First-principles data

Crystal	Symmetry	Case	Theory	Calculated band gap [eV]	expt.
ZnMg5O6	No. 187	under 8 GPa	HSE	4.63	-
ordered CdSe0.75Te0.25	No. 6	-	GGA-PBEsol	0.30	-
W3Mo3Nb4Ta2	No. 8	-	HSEsol	0.00	-
Ga2Fe2YC	No. 123	(001)-plane biaxial strain: +3%	HSE	0.00	-
VAu4	I4/mmm	-3% biaxial strain in the (001) plane	HSE	0.00	-
AlCdPSe	No. 160	fixed ZnAlPSe cell	HSE	2.59	-
MgCuO2	Cmme	+1.5% uniaxial strain along [010]	r2SCAN+D3(BJ)	0.00	-
HfTi4S4Se6	P3m1	-	HSE06+D3(BJ)	0.00	-
AuAg3CsRbSb2	No. 8	-	r2SCAN+SOC	0.86	-
Th2SiGeSe2	No. 71	-	HSE	0.00	-
Al2AsBi	No. 160	fixed Al2AsSb cell	B3PW91	1.00	-
AuRbS	No. 63	fixed CsAuS cell	HSE	2.77	-
CuNiRhSc	No. 216	-	HSE	0.00	-
Al2CdSe4	No. 66	-	HSE	0.83	Al2CdSe4 (I-4): optical gap = 2.95 eV (assuming a direct transition, at room temperature, by optical transmittance and reflectance, on a single crystal)
CaReF6	R-3	-1% biaxial strain in the (11-20) plane	HSE	4.04	-
Al2RuZr	No. 216	-	vdW-DF3-opt1	0.26	-